Computed values

γ-P₃N₅ by r²SCAN (remark: doubtful) => ΔHf -0.4 eV atom⁻¹ [measured: P3N5 (phase not stated): formation enthalpy = -71.4 kcal/mol (relative to white phosphorus)]
1T-PdTe₂, neutral vacancy on the tellurium sublattice, 27-atom cell by PBEsol => electronic density of states near the Fermi level (within about 0.4 eV) 0.496 states/eV per atom
Nb₂W₂S₅Se₃ in No. 156, neutral niobium-on-tungsten antisite (next to 3 S and 3 Se), 48-atom cell by PBE+D3(BJ) => mean outward displacement of first-shell atoms from the defect site 0.028 Å, largest host-atom relaxation distance 0.040 Å
cubic InN by PBE => volume 16 Å3/atom [measured: InN (P63mc): volume = 15.39 Å³/atom (diffraction)]
In2SeS in R3m, sheet, 3 layers by HSE06@PBE => calculated direct band gap 1.584 eV
PtPdSi in No. 12 by SevenNet-l3i5 (machine-learned potential) (remark: doubtful) => ΔHf -0.7 eV atom⁻¹
InAlSb2 in P3m1, (11-20) surface, 6.7 Å film by WC (remark: doubtful: it includes the strain energy of another functional's geometry) => surface energy σ 0.5 J/m^2
In5Al2N7 in C2, neutral Al vacancy, 28-atom cell by PBEsol => M_tot per cell 3.001 μB, highest spin moment of any atom 0.462 μB
wakefieldite (YVO₄), (110) surface plane, 5.0 Å film by PBEsol => mean nearest-neighbor separation 1.797 Å, geometric slab thickness excluding atomic radii 4.495 Å, separation of the closest pair of atoms 1.689 Å
SiGe₃O₈ in No. 115 by PBE => ΔHf -1.8 eV atom⁻¹
4H-SiC in P63mc, B substituting for Si (site 1 of 2), 1 in 16 by PBEsol => substitutional energy 2.4 eV
In₄NP₃(112̄0) surface in No. 160, 8.1 Å film by PBEsol (remark: doubtful: it includes the strain energy of another functional's geometry) => surface energy σ 0.6 J/m^2
Fe₃Ni₄ in No. 160, molybdenum at the iron position (site 2 of 3), 8.33% Mo by PBE => electronic density of states near the Fermi level (within about 0.4 eV) 1.235 states/eV per atom, spin polarization around the Fermi energy -44.19 %, M_tot per cell 34.34 μB, highest spin moment of any atom 2.535 μB
Mn2V2O7 in C2/m by CHGNet 0.3.0 (machine-learned potential) => bulk modulus B0 74 GPa
GaAl(100) surface in No. 12, 9.5 Å film by PBEsol => surface energy σ 0.8 J/m^2
RuPt in No. 123, palladium at the platinum position, under -1.6% of biaxial strain in the (001) plane, 12.5% Pd by PBEsol => electronic density of states near the Fermi level (within about 0.4 eV) 1.286 states/eV per atom
β-CuCl(101̄0) surface, 9.9 Å film by PET-MAD-S 1.6 (machine-learned potential) => surface energy σ 0.0 J/m^2
ZrSeTe in P3m1, sheet, 4 layers by LDA (VWN) => electronic density of states near the Fermi level (within about 0.2 eV) 0.266 states/eV per atom
NiTiCl₆ in No. 146, two-dimensional (2D) nanosheet, 2 layers by MACE-MPA-0+D3(BJ) (machine-learned potential) => cleavage energy 0.2 J/m^2
VNbO₄(110) surface in No. 109, 9.4 Å film by r2SCAN+rVV10 => net spin moment 0.3 μB per atom
YAuPb(110) surface in No. 216, 4.8 Å film by PBE => VBM depth below vacuum 3.6 eV
Pb₂ZrSnO₆ in No. 225 by PBE => electron effective mass 0.29 m_e
PdSeS in No. 29, neutral vacancy on the sulfur sublattice, 24-atom cell, from the pure elements by rev-vdW-DF2 => energy of formation 1.8 eV
hieratite (K₂SiF₆), rubidium at the potassium position, 1 in 8 by PBEsol (remark: doubtful: it includes the strain energy of another functional's geometry) => substitutional energy 0.0 eV